Simulation summary

Crystal, Symmetry, Theory, Result, experiment
GaSiAsSe, "P3m1, #156", DFT-HSE06, calculated band gap Eg 1.4 eV, -
K, Im-3m, DFT-r2SCAN, volume 76 Å^3/atom, "volume = 72.23 Å³/atom (78 K, diffraction)"
K2PbUBr8, "P2/m, #10", r²SCAN+U, formation energy per atom -1.6 eV atom⁻¹, -
TlMo2O2Cl7, "P-1, #2", r²SCAN+U+rVV10, average net Bader charge per Tl atom 0.80 e; average net Bader charge per Mo atom 2.25 e; average net Bader charge per O atom -0.69 e; average net Bader charge per Cl atom -0.56 e, -
YPt9Al2, "P4/mmm, #123", DFT-r2SCAN, "mean ε2 over 800–2500 nm (interband only, no Drude term) 36", -
La4Ge2Bi, "I-42d, #122", DFT-r2SCAN, N(EF) including spin-orbit coupling 0.65 per eV per atom, -
YSc3Pt2, Pmc21, DFT-r2SCAN, 4d-projected electron count per Y site in the occupied bands 2.1; occupied Y 4d band center relative to the Fermi level -2.05 eV; 3d-projected electron count per Sc site in the occupied bands 1.8; occupied Sc 3d band center relative to the Fermi level -1.81 eV; 5d-projected electron count per Pt site in the occupied bands 8.9; occupied Pt 5d band center relative to the Fermi level -3.73 eV, -
Ba2As, "I4/mmm, #139", r²SCAN+rVV10, average volume of barium atoms by Bader partitioning 32.6 Å^3; average volume of arsenic atoms by Bader partitioning 46.0 Å^3, -